We ran PBE on a (001) film of CoAl2 (about 8 Å thick, with Ru for the outermost Al) and found that its N(E) within ~0.2 eV of E_F is 1.172 states/eV per atom, its spin polarisation of the electronic states near the Fermi level is -25.53 % and its maximum spin magnetic moment on a single atom is 1.375 Bohr magnetons. We ran LAK on C (space group Fd-3m) and found that its atomic volume is 5.7 Å^3/atom. Experiment gives it a volume of 5.67 Å³/atom (293 K, diffraction). We ran r²SCAN on the (101̄0) facet of cadmium sulfide (space group No. 194) (6.6-Å-thick slab) and found that its surface formation energy is 0.54 J m-2. We ran HSEsol on the (11-20) surface of Sc2InAlN4 (space group P3m1) (5.2 Å film) and found that its CBM depth below vacuum is 2.95 eV. We ran PBEsol on the (100) facet of RhCuAl₄ (space group No. 97) (6.0-Å-thick slab) and found that its surface formation energy is 1.77 J m-2. We ran LDA on the (100) facet of TiNbO₄ (space group No. 65) (13.1-Å-thick slab) and found that its average nearest-neighbor distance ⟨d_NN⟩ is 1.886 Å, its film thickness t from the outermost nuclear positions is 12.65 Å and its minimum interatomic distance is 1.799 Å. When the (100) facet of Hg₂In (space group No. 139) (5.5-Å-thick slab) is calculated with PET-OMat-S (machine-learned potential), the surface formation energy is 0.30 J m-2. When CoNiSi₄ (space group No. 12) is calculated with PET-OMat-S (machine-learned potential), the ΔH_f is -0.43 eV per atom. When lithium aluminum disulfide (space group No. 160) is calculated with SevenNet-0 (machine-learned potential), the atomic volume is 20.2 Å^3/atom. We ran LDA on C on the N site (CN) in hexagonal indium nitride (C doping level: 25%) (remark: doubtful) and found that its net spin magnetic moment per cell is 0.112 Bohr magnetons and its maximum spin magnetic moment on a single atom is 0.027 Bohr magnetons. When the (100) facet of ordered Hf₀.₂₅Zr₀.₂₅Ti₀.₅N (space group No. 139) (8.8-Å-thick slab) is calculated with SevenNet-l3i5 (machine-learned potential), the surface formation energy is 1.36 J m-2. We ran r2SCAN+D3(BJ) on In4As2NSb (space group Pm) and found that its N(E) within ~0.4 eV of E_F is 0.111 states/eV per atom.